Calculated properties

We ran TPSS on monoclinic gadolinium metaborate (GdB3O6) (C2/c) and found that its maximum local spin moment is 6.710 Bohr magnetons.
We ran PET-OMat-S (machine-learned potential) on trigonal Zr3CN2 (P-3m1) (-0.75% biaxial strain in the (11-20) plane) and found that its E_strained − E_unstrained is 2.047 meV per atom and its average in-plane stress (tensile positive) is -3.521 GPa.
Measurements on unstrained WMoSe4 (alloy, P63/mmc) find a smallest direct gap of 1.56 eV (optical absorption at room temperature). When trigonal WMoSe4 (P-3m1) (+1.2% uniaxial strain along [11-20]) is calculated with HSE06@PBE, the calculated minimum direct band gap is 1.900 eV.
When Fe2MnNi (P2/m) is calculated with DFT-PBE (remark: not the ground state), the density of states within about 0.2 eV of the Fermi energy is 1.534 states/eV per atom, the mean Fermi velocity ⟨vF⟩ is 2.272 10⁵ m/s, the spin polarization near the Fermi level is 26.51 % and the maximum local spin moment is 1.846 Bohr magnetons.
We ran DFT (LDA) on Ge4O5 (I4/m) (remark: doubtful: it relaxed to a cell whose proportions differ from the given one's by over 8%) and found that its formation energy is -1.0 eV per atom.
We ran DFT (LDA) on Hf2ZrS3Se3 (P3m1) (remark: doubtful: the gap is so narrow that the bands may be crossed or inverted) and found that its calculated band-gap energy is 0.1 eV.
We ran HSE06@PBE on tetragonal YSi2TaO8 (I-4m2) (-2% uniaxial strain along [100]) and found that its calculated band-gap energy is 5.4 eV.
We ran DFT-PBE on orthorhombic rubidium trisulfide (Rb2S3) (Cmc21) (on the lattice of Cs2S3) and found that its average distance from each atom to its closest neighbor is 2.611 Å and its mean first-shell distance at the Rb site is 3.626 Å.
We ran DFT-r2SCAN on rhombohedral AlRuLa2O6 (R-3) (remark: doubtful: it includes the strain energy of another functional's geometry) and found that its formation energy is -3.0 eV per atom.
We ran DFT-PBEsol on tetragonal AlGaNi6 (P4/mmm) (+3% biaxial strain in the (001) plane) and found that its atomic volume is 11 Å3/atom.
Measurements on Sn (I41/amd) find a highest zone-centre phonon of 126.6 cm⁻¹ (β-Sn, Γ5 mode, zero-pressure value of fit to pressure data, Raman spectroscopy). We ran DFT-PBEsol on β-Sn (I41/amd) (remark: without LO-TO splitting) and found that its maximum zone-center phonon frequency (no LO-TO splitting) is 133 cm^-1.
In experiments on SiO2 (amorphous), the electron mass is 0.5 m_e (film, tunnelling effective mass, thermally grown thin oxide, Fowler-Nordheim tunnelling). When orthorhombic silica (SiO2) (C2221) (-4.5% biaxial strain in the (100) plane) is calculated with DFT-PBEsol, the average electron effective mass is 0.53 mₑ.
We ran WC on trigonal NbVC (P3m1) and found that its calculated band-gap energy is 0.0 eV.
We ran HSE06@PBE on monoclinic AlGaIn4N6 (Cm) and found that its calculated minimum direct band gap is 1.357 eV.
We ran DFT-PBE on tetragonal Pb5AgLa (P4/mmm) (-0.75% biaxial strain in the (001) plane) (remark: doubtful) and found that its E_strained − E_unstrained is 0.539 meV per atom.
We ran DFT-PBEsol on monoclinic Cd5PbS2Se4 (Cm) and found that its calculated band-gap energy is 0.7 eV.
In the lab, unstrained MoS2 (2H, P63/mmc) shows a hole mass of 0.8 m_e (in the basal plane, 20 K, ARPES). When rhombohedral molybdenum disulfide (+0.8% uniaxial strain along [11-20]) is calculated with PBE+D3(BJ), the mh* (harmonic average over directions) is 0.670 mₑ, the E_strained − E_unstrained is 0.647 meV per atom and the stress along the uniaxial loading direction (positive for tension) is 1.659 GPa.
We ran PBE+D3(BJ) on monoclinic W4S5Te3 (Cm) (-2.4% biaxial strain in the (100) plane) and found that its average electron effective mass is 0.45 mₑ.
When Sc3AlN4 (R-3m) is calculated with DFT-PBE, the unit-cell edge length a is 3.128 Å, the cell parameter along the c axis is 30.49 Å, the mass density is 4.200 g/cm^3, the average distance from each atom to its closest neighbor is 2.196 Å, the d_min(Al–first shell) is 2.131 Å and the maximum first-shell bond length around aluminum is 2.131 Å.
When orthorhombic TiHfSi4 (Amm2) (+0.75% uniaxial strain along [100]) is calculated with PET-OMAD-S (machine-learned potential), the atomic volume is 15 Å3/atom.
In experiments on Mg0.5Zn0.5O (alloy), the band gap is 4.5 eV (film, metastable solid solution). When trigonal ZnMgO2 (P3m1) is calculated with HSEsol, the calculated band-gap energy is 3.4 eV.
We ran r²SCAN+D4 on MgCu6Zn (P4/mmm) (+1.6% biaxial strain in the (110) plane, other dimensions held) and found that its density of states within about 0.2 eV of the Fermi energy is 0.288 states/eV per atom.
We ran PBE+U on orthorhombic Mn4CaSrO8 (Immm) and found that its calculated gap between occupied and unoccupied bands at the sampled k-points (may overestimate the band gap, reported as 0 below 0.1 eV) is 0.62 eV.
When tetragonal VSnGe2 (P-4m2) (on the lattice of SnSiGe2) is calculated with DFT-HSE06, the net spin moment is 0.2 μB/atom.
When tetragonal BaFe2As2 (I4/mmm) (-1.5% biaxial strain in the (110) plane) is calculated with DFT-PBE (remark: doubtful), the ε⊥ (normal to the (110) plane) is 0.936 %.
We ran DFT-r2SCAN on a nanosheet of vanadium(III) oxybromide (VOBr) (+1% biaxial strain in its plane) and found that its E_vac − E_VBM is 5.6 eV.
When PtCu2Co2 (R3m) is calculated with EAM (force field), the atomic volume is 12 Å3/atom.
We ran MACE-MPA-0 (machine-learned potential) on monoclinic Al3GaZn6O12 (Cm) and found that its lowest Γ-point phonon frequency excluding acoustic modes (imaginary reported as negative) is 64.38 cm^-1.
When SnGe9 (Imm2) (+1.6% uniaxial strain along [001]) is calculated with DFT (LDA), the atomic volume is 24 Å3/atom.
We ran DFT-r2SCAN on ZrW3C4 (R-3m) and found that its formation energy is -0.1 eV per atom.
When monoclinic Te2GeO6 (P21/c) is calculated with DFT-PBEsol, the unit-cell edge length a is 5.243 Å, the b lattice parameter is 6.858 Å, the cell parameter along the c axis is 8.914 Å, the mass density is 5.324 g/cm^3, the average distance from each atom to its closest neighbor is 1.897 Å and the conventional unit cell angle β is 124.4 °.
We ran rigid-ion Morse (force field) on cubic Sn2CaBaO6 (Fm-3m) and found that its G_VRH is 93.43 GPa, its Young's modulus (Voigt–Reuss–Hill average) is 233.6 GPa, its C11 is 286.9 GPa, its C12 is 90.35 GPa, its C44 is 90.35 GPa and its Poisson's ratio νH in the Hill approximation is 0.250.